CsKSnF6 [No. 149]
functional: r2SCAN meta-GGA
calculated band-gap energy: 6.49 eV

Sr8Rh3IrO16 [No. 82]
functional: HSE06 hybrid DFT
calculated band-gap energy: 0.31 eV

Y7PtS5 [Cmcm]
functional: r2SCAN meta-GGA
calculated band-gap energy: 0.00 eV

Ba2BiIr3O12 [No. 12]
functional: HSE06 hybrid DFT
calculated band-gap energy: 0.00 eV

Ta4SnGeC2 [P-6m2]
functional: r2SCAN meta-GGA
calculated band-gap energy: 0.00 eV

columbite-type zinc metavanadate
functional: HSE06 hybrid DFT
calculated band-gap energy: 3.51 eV
experiment: ZnV2O6 (C2/m): band gap = 2.09 eV (powder, diffuse reflectance)

Na2TlSbS4 [No. 114]
functional: HSE06 hybrid DFT
calculated band-gap energy: 2.71 eV

C5H7N3O2S [P21/c]
functional: HSE06 hybrid DFT
calculated band-gap energy: 4.65 eV

ZrCoRhAl [No. 216]
functional: r2SCAN meta-GGA
calculated band-gap energy: 0.00 eV

C13H10N2O8 [No. 2]
functional: HSE06 hybrid DFT
calculated band-gap energy: 3.91 eV

Na2CrSnBr6 [P1]
functional: HSE06 hybrid DFT
calculated band-gap energy: 2.29 eV

Rb3SrMg2F9 [P-3m1]
functional: HSE06 hybrid DFT
calculated band-gap energy: 8.93 eV

NaCmNb4O12 [No. 139]
functional: r2SCAN meta-GGA
calculated band-gap energy: 1.85 eV

Cs4EuBr6 [No. 167]
functional: r2SCAN+rVV10
calculated band-gap energy: 1.15 eV

Ag4Zn2F9 [No. 15]
functional: r2SCAN meta-GGA
calculated band-gap energy: 0.00 eV

Li4Mn3FeO8 [No. 166]
functional: HSE06 hybrid DFT
calculated band-gap energy: 1.99 eV

C18H18O [No. 4]
functional: r2SCAN+rVV10
calculated band-gap energy: 2.70 eV

Ra3SrZn2W2O12 [No. 160]
functional: HSE06 hybrid DFT
calculated band-gap energy: 4.47 eV

C6H6CaCl2N2O [No. 7]
functional: HSE06 hybrid DFT
calculated band-gap energy: 4.79 eV

Cr2GeSe4 [No. 62]
functional: r2SCAN meta-GGA
calculated band-gap energy: 0.00 eV

Ti6CrSb2 [No. 189]
functional: r2SCAN meta-GGA
calculated band-gap energy: 0.00 eV

C8H22N2O7 [No. 4]
functional: HSE06 hybrid DFT
calculated band-gap energy: 6.49 eV

La4YBi5 [No. 87]
functional: HSE06 hybrid DFT
calculated band-gap energy: 0.00 eV

La4Bi2SbSe [No. 10]
functional: r2SCAN+rVV10
calculated band-gap energy: 0.00 eV